In4 Rh2 Sr1 Y1 (space group Amm2) | DFT-r2SCAN | field gradient Vzz (Sr): 4.82 ×10²¹ V/m² | field gradient's asymmetry (Sr): 0.73 | quadrupole coupling size (Sr): 35.5 MHz | highest NQR line (Sr): 5.66 MHz | field gradient Vzz (Y): 8.08 ×10²¹ V/m² | field gradient's asymmetry (Y): 0.98
Cu1 Ni1 Y1 (space group P6̄m2) | DFT-r2SCAN | bulk modulus: 99 GPa
Cu2Ag7 (space group I4/mmm) | DFT-r2SCAN | unscreened plasma energy of free electrons: 8.76 eV | least unscreened plasma energy over polarisations: 8.39 eV | plasmonic quality −ε1/ε2 at 633 nm: 6.5 | sunlight absorbed by an opaque piece: 11 % | daylight through a 10 nm film: 56 % | width of hyperbolic range: 0.00 eV
Ba2Pt4In3Sb (space group P-4m2) | DFT-r2SCAN | nearest neighbours (Pt–In): 2.72 Å | nearest neighbours (Pt–Sb): 2.72 Å | nearest neighbours (Ba–Pt): 3.48 Å
K3YBi2S6 (space group C2/m) | r2SCAN+rVV10 shifted to the HSE06 gap | refractive index at long wavelengths: 2.53 | electronic permittivity: 6.41 | refractive index at 589 nm: 2.74 | birefringence at long wavelengths: 0.220 | birefringence at 589 nm: 0.302 | Abbe number: 9.2
Si2 Ti2 V1 (space group P4/mbm) | DFT-r2SCAN | states at the Fermi level per eV per atom of its element (Ti 3d): 0.55 | states at the Fermi level per eV per atom of its element (V 3d): 0.70 | states at the Fermi level per eV per atom of its element (Si 3p): 0.053
Au5 Bi1 Sr6 (space group Cmmm) | DFT-r2SCAN | reflectance (450 nm): 38 % | reflectance (550 nm): 53 % | reflectance (633 nm): 57 % | reflectance (650 nm): 57 %
CdP2 (space group I4122) | DFT-HSE06 | computed least direct gap: 2.16 eV | computed band gap with spin-orbit coupling: 1.36 eV; vs expt.: CdP2 (P43212): band gap 2.02 eV (single crystal, 293 K), band gap 2.06 eV (single crystal, 300 K)
Mn2 O7 Rh2 (space group Fd3̄m) | DFT-HSE06 | sizes of the largest moments within atomic spheres (Mn): 3.97 μB | sizes of the largest moments within atomic spheres (Rh): 0.63 μB | sizes of the largest moments within atomic spheres (O): 0.20 μB
Ca2Pd5Si3 (space group Ibam) | DFT-r2SCAN | permittivity at 633 nm (ε1): -11 | permittivity at 633 nm (ε2): 12
La14YAl (space group P4/mmm) | DFT-r2SCAN | mean Bader charge (La): 0.08 e | mean Bader charge (Y): 0.32 e | mean Bader charge (Al): -1.48 e
La4Ni2Sn5 (space group C2/m) | DFT-r2SCAN | mean interband ε2 from 800 to 2500 nm: 25
Cs1 Ge1 O1 Se2 Tl1 (space group C2/m) | r2SCAN+rVV10 | computed least direct gap with spin-orbit coupling: 2.32 eV
C1 Mo1 W1 (space group P2₁/c) | DFT-r2SCAN | absorption of a small sphere in water (400 to 700 nm): 12 μm²/μm³ | absorption of a small sphere in water (700 to 1350 nm): 4.1 μm²/μm³
CoNiB (space group Fmmm) | DFT-r2SCAN | elastic constant (C44): 110 GPa | elastic constant (C55): 123 GPa | elastic constant (C66): 127 GPa
wolframite-type scandium orthoniobate (space group P2/c) | DFT-r2SCAN | electron mass (at 3° from the normal to the ab plane): 1.8 m_e | electron mass (along b): 2.4 m_e | electron mass (at 3° from a): 2.9 m_e
Mg2Cu3Al2 (space group R-3m) | DFT-r2SCAN | wavelength (dip in reflectance): 640 nm | reflectance (dip in reflectance): 38 %
CaPdSb (space group P-6m2) | DFT-r2SCAN | width of hyperbolic range: 0.14 eV | mean interband ε2 from 800 to 2500 nm: 6.5
YNiCuAl (space group R3m) | DFT-r2SCAN (remark: metallic, and in good metals electrons carry most of the heat) | bulk over shear modulus: 2.09 | longitudinal sound speed: 5.10 km/s | transverse sound speed: 2.75 km/s | mean sound speed: 3.07 km/s | Debye temperature: 355 K | minimum lattice thermal conductivity: 0.89 W/(m K)
Pd2 Rh1 Sc3 (space group P4/mmm) | DFT-r2SCAN | electrons per atom (filled shells, Sc 3d): 1.7 | band centre from the Fermi level (filled shells, Sc 3d): -2.61 eV | electrons per atom (filled shells, Rh 4d): 8.4 | band centre from the Fermi level (filled shells, Rh 4d): -3.01 eV | electrons per atom (filled shells, Pd 4d): 9.3 | band centre from the Fermi level (filled shells, Pd 4d): -3.74 eV
Ag1 P2 Se6 Tm1 (space group P3̄1c) | r2SCAN+rVV10 (remark: 4f levels left out) | energy above hull: 0.0 meV/atom | density: 5.38 g/cm³
Al5 Mn1 Rh6 (space group Cmmm) | DFT-r2SCAN | resistivity times mean free path along worst axis: 28.9 ×10⁻¹⁶ Ω m² | spin polarisation of current: 15 %
V12PtSn3 (space group Pmmm) | DFT-r2SCAN | mean Bader basin volume (V): 12.5 Å³ | mean Bader basin volume (Pt): 23.4 Å³ | mean Bader basin volume (Sn): 22.4 Å³
Hf1 Pd5 Pt6 (space group P2/m) | DFT-r2SCAN | plasma frequency: 4.70 eV | rms Fermi velocity: 3.31 ×10⁵ m/s | resistivity times mean free path: 8.73 ×10⁻¹⁶ Ω m² | lowest plasma frequency: 4.12 eV | highest plasma frequency: 5.24 eV | resistivity times mean free path along best axis: 7.43 ×10⁻¹⁶ Ω m²
As4 Ir3 Sr2 (space group Fmmm) | DFT-r2SCAN | volume: 21.4 Å³/atom
Ca1 Mo2 O4 (space group Cmcm) | r2SCAN+U shifted to the HSE06 gap | onset of direct absorption at 1 per μm: 3.06 eV | computed onset above band gap: 0.20 eV | onset of direct absorption at 10 per μm: 3.65 eV | direct absorption at 589 nm: 0.00 per μm | efficiency of an ideal solar cell 0.5 μm thick by direct absorption: 4.1 %
barium rhodate (space group P6₃/mmc) | DFT-r2SCAN | width of hyperbolic range: 0.82 eV | mean interband ε2 from 800 to 2500 nm: 0.25
P1 Pt6 Y2 (space group R3̄m) | DFT-r2SCAN | reflectance (450 nm): 57 % | reflectance (550 nm): 59 % | reflectance (633 nm): 60 % | reflectance (650 nm): 61 %
Ca1 Ga4 Ir3 (space group P4/mmm) | DFT-r2SCAN | width of hyperbolic range: 0.00 eV | mean interband ε2 from 800 to 2500 nm: 40
SrBiO3 (space group C2/m) | DFT-r2SCAN | hole mass (along b): 0.57 m_e | hole mass (at 5° from c): 0.68 m_e | hole mass (at 5° from the normal to the bc plane): 6.2 m_e
Cm(CO₃)F (space group P6̄2m) | DFT-r2SCAN | electron density of states mass: 24 m_e | effective density of conduction states at 300 K: 3e+21 per cm³ | distance to the next conduction band of its spin: 0.00 eV | hole mass: 3.9 m_e | hole density of states mass: 16 m_e | effective density of valence states at 300 K: 1.7e+21 per cm³
Al2AsSe4 (space group P4/nnc) | r2SCAN+rVV10 | volume: 24.9 Å³/atom